How well do first-principles methods describe C8H4Cl2CuN2S4 (C2/m)?

Volume: calculated: r²SCAN+rVV10 13.95 Å³/atom | experiment: 14.65 Å³/atom (298 K, diffraction)